Fr2Sb3 in Fmmm, #69 | PBEsol | mass per unit volume: 5.538 g/cm3 | mean NN distance: 3.278 Å | cell length a: 10.05 Å | b lattice parameter: 11.45 Å | c lattice constant: 16.91 Å | mean Sb-site bond distance (CN = 2): 2.779 Å
beta-SeSn | LDA | bulk modulus: 48 GPa [measured: SeSn (alpha-SeSn, GeS type, orthorhombic Pnma): bulk modulus 31.1 GPa (synchrotron powder XRD in DAC)]